| formula | space group | method | volume [Å³/atom] | experiment |
|---|---|---|---|---|
| LaRh2Al3 | Cmcm | r²SCAN | 18.4 | - |
| Ca1 Cu1 F6 K2 | P4/mmm, tetragonal | r²SCAN | 15.0 | - |
| Cl3 N1 Se2 | P1̄, triclinic | r2SCAN+D4 | 25.1 | - |
| Ac1 Ca1 Cs1 Te3 | Cmcm, orthorhombic | r²SCAN | 46.4 | - |
| Ba1 Hg2 Sn2 | P4/nmm, tetragonal | r²SCAN | 29.6 | - |
| Ga1 O4 P1 | C2, monoclinic | r²SCAN | 16.9 | Ga1 O4 P1 (P3121): volume = 12.74 Å³/atom (293 K, diffraction) |
| Bi2 Pb13 Pd2 | I4/mmm, tetragonal | r²SCAN | 29.3 | - |
| Mo1 Na1 O4 Rb1 | Pna2₁, orthorhombic | r2SCANh | 19.3 | - |